{"formula": "MgCuO3", "sg": "R-3", "case": "(0001) surface, 18.2 Å film", "xc": "GGA-PBE", "largest atomic spin magnetic moment [μ_B]": 0.586}
{"formula": "tetragonal ordered Zr0.75Ti0.25O2", "sg": "I-42m", "case": "neutral Li_i defect, periodic cell with 24 atoms", "xc": "GGA-PBE", "largest atomic spin magnetic moment [μ_B]": 0.439}
{"formula": "trigonal MoVS3Te", "sg": "P3m1", "xc": "HSE03", "largest atomic spin magnetic moment [μ_B]": 1.066}
{"formula": "M-yttrium tantalate", "sg": "C2/c", "case": "neutral V_Ta defect, periodic cell with 24 atoms", "xc": "GGA-PBE", "remark": "doubtful", "largest atomic spin magnetic moment [μ_B]": 0.956}
{"formula": "W12PS11Se12", "case": "ultrathin sheet", "xc": "r²SCAN", "largest atomic spin magnetic moment [μ_B]": 0.189}
{"formula": "SiO2", "sg": "C2", "case": "N substituting for O (site 3 of 8), 6.25% N", "xc": "GGA-PBE", "remark": "doubtful", "largest atomic spin magnetic moment [μ_B]": 0.543}
{"formula": "nickel bromide (NiBr2)", "case": "ultrathin sheet", "xc": "r²SCAN+rVV10", "largest atomic spin magnetic moment [μ_B]": 1.538}
{"formula": "tetragonal vanadium(II) fluoride (VF2)", "sg": "P42/mnm", "case": "(001) face, 8.2 Å thick film", "xc": "PBE+U", "largest atomic spin magnetic moment [μ_B]": 2.789}
{"formula": "trigonal Mg2FeClBr5", "sg": "P3m1", "xc": "HSE06", "largest atomic spin magnetic moment [μ_B]": 3.678}
{"formula": "rhombohedral chromium tribromide (CrBr3)", "sg": "R-3", "xc": "LDA", "largest atomic spin magnetic moment [μ_B]": 3.229, "measured": "ordered moment = 2.83 μB (rhombohedral BiI3 type, for Cr, polarized neutron diffraction)"}
{"formula": "tetragonal Li2FeNiO4", "sg": "I-4m2", "case": "neutral Ni_Li defect (site 2 of 2), periodic cell with 32 atoms", "xc": "GGA-PBEsol", "largest atomic spin magnetic moment [μ_B]": 2.879}
{"formula": "L11 NiCu", "case": "(10-10) face, 3.6 Å thick film", "xc": "GGA-PBEsol", "remark": "doubtful", "largest atomic spin magnetic moment [μ_B]": 0.574}